Computed values

Cs<sub>2</sub>TiClBr<sub>5</sub> (I4mm)
functional: PBEsol+SOC
calculated E<sub>gap</sub>: 1.41 eV

SrYAuS3 (Cmcm)
functional: revM11
calculated E<sub>gap</sub>: 7.39 eV

BiSCl (Pnma), on the lattice of BiSBr
functional: rev-vdW-DF2
calculated E<sub>gap</sub>: 1.78 eV
experiment: unstrained BiSCl (Pnma): band gap = 1.89 eV (experimental value quoted from Springer Materials)

CsCl-type NiMn, -1% uniaxial strain along [001]
functional: DFT-HSE06
calculated E<sub>gap</sub>: 0.00 eV
experiment: unstrained NiMn (L1_0, P4/mmm): band gap = 0 eV (a metal, no gap)

Bi6S4Se2Te3 (Cm)
functional: TASK
calculated E<sub>gap</sub>: 1.09 eV

UAuSb<sub>2</sub> (P4/nmm), +1% biaxial strain in the (001) plane
functional: r2SCAN+SOC
calculated E<sub>gap</sub>: 0.00 eV

Ag<sub>2</sub>CdGeSeTe<sub>3</sub> (P1)
functional: DFT-PBEsol
remark: doubtful: a label or description may not fit the structure that was computed
calculated E<sub>gap</sub>: 0.00 eV

alpha-TiAu, -2% biaxial strain in the (001) plane
functional: PBEsol+DMFT
calculated E<sub>gap</sub>: 0.00 eV

InGa<sub>2</sub>TeSe<sub>2</sub> (P3m1)
functional: revPBE0
calculated E<sub>gap</sub>: 1.51 eV

Nb<sub>2</sub>MnSe<sub>4</sub> (C2/m), spins alternating (001) planes
functional: DFT-PBEsol
calculated E<sub>gap</sub>: 0.00 eV

Ba2PtCu (P21/m)
functional: DFT-r2SCAN
calculated E<sub>gap</sub>: 0.00 eV

InAlS2 (Cm)
functional: DFT-PBEsol
calculated E<sub>gap</sub>: 0.57 eV